First-principles data

| Compound | Symmetry | System | experiment | Functional | Remark | Result |
|---|---|---|---|---|---|---|
| AgCu3Pt2 | P4/mmm, tetragonal | - | - | r²SCAN | - | lattice constant a 2.783 Å; lattice constant c 10.64 Å; density 13.88 g/cm³; mean distance to the nearest neighbour 2.631 Å |
| Ga5MgPt4 | Cm, monoclinic | -1% strain applied along the [001] axis | - | HSEsol | - | calculated band gap 0.00 eV |
| BiIn2LaTe4 | P2/m, monoclinic | - | - | PBEsol | doubtful: differences from other cells or methods may come from unequal k-meshes, smearings or other settings | bulk modulus 32 GPa |
| Ag2MnSb2Se6 | C2, monoclinic | C2-type order, 67% pairs of dissimilar atoms | - | PBEsol+DMFT | - | largest lasting moment of a d shell in the paramagnet 4.342 μB; largest instantaneous moment of a d shell 4.406 μB |
| Re3Si | Fm-3m, cubic | using the Ti3Si cell parameters | - | r2SCAN+SOC | - | calculated band gap 0.00 eV |
| B6P | R-3m | - | - | PBEsol | - | volume 8.7 Å³ per atom |
| Br3Cl2GeIRb2 | Cm, monoclinic | Cm-type order, 50% pairs of dissimilar atoms | - | PBEsol | - | volume 31.9 Å³ per atom |
| BaLi2O4Si | I-42m, tetragonal | -2% biaxial strain parallel to (100) | unstrained BaLi2O4Si (P63cm): volume 12.55 Å³/atom (298 K, diffraction) | PET-OMat-S (machine-learned potential) | - | volume 12.5 Å³ per atom |
| La4O7Pd | C2/m, monoclinic | - | - | HSE06 | - | calculated smallest direct gap 2.614 eV |
| GeSi8Sn3 | Cm, monoclinic | -0.75% strain applied along the [001] axis | - | GFN1-xTB (tight binding) | - | energy relative to the unstrained cell 0.210 meV/atom; uniaxial stress, positive in tension -0.492 GPa |
| FeCo5Ge3 | P63/mcm | - | - | WC | - | density of states within about 0.4 eV of the Fermi level 1.032 states/eV per atom; spin polarisation near the Fermi level -25.89 %; largest spin moment on one atom 2.342 μB |
| InAl2Ga2Sb3As2 | Cm | - | - | HSE06 | - | calculated band gap 0.64 eV |